Simulation summary

1. rhombohedral ordered Mg0.5Cd0.5S (R3m), +2% equibiaxial strain in (0001), other strain components zero: RPBE electron effective mass m* 0.19 m_0
2. orthorhombic Sr3P4 (Fdd2): DFT (PBEsol) (remark: doubtful) electron effective mass m* 0.74 m_0
3. WSSe, isolated sheet, biaxial strain ε_∥ = +3.2%: PBEsol+SOC electron effective mass m* 0.36 m_0
4. GaVO4 (I-4m2): DFT (PBE) (remark: doubtful) electron effective mass m* 0.44 m_0
5. CsGeI2Br (Pmmm), +2% uniaxial strain along [100]: DFT (PBEsol) (remark: doubtful) electron effective mass m* 0.19 m_0
6. In4AlP5 (Imm2), at 8 GPa: GLLB-SC (remark: doubtful) electron effective mass m* 0.41 m_0
7. trigonal K1.5Na0.5SeO4, under uniaxial strain of -3% in the [1-100] direction: SCAN electron effective mass m* 0.56 m_0
8. WTeMo2O12 (Cm), -0.5% biaxial strain in the (001) plane: optB88-vdW (remark: doubtful: the gap is so narrow that the bands may be inverted) electron effective mass m* 1.52 m_0
9. cubic PbHfO3 (Pm-3m): DFT (PBE) electron effective mass m* 0.28 m_0
10. cubic Cs2PdF6 (Fm-3m), uniaxially strained by +2% along [111], zero transverse strain: DFT (PBEsol) electron effective mass m* 3.22 m_0
11. 3R-MoSe2 (R3m), +1.5% isotropic strain within the (0001) plane: rev-vdW-DF2 (remark: doubtful) electron effective mass m* 0.77 m_0; vs observed: MoSe2 (1H monolayer, P63/mmc): electron mass = 0.8 m_e (monolayer, temperature dependence of Shubnikov-de Haas oscillation amplitude)
12. orthorhombic BiScO3 (Pnma), under uniaxial strain of +1.5% in the [100] direction: DFT (PBEsol) electron effective mass m* 0.55 m_0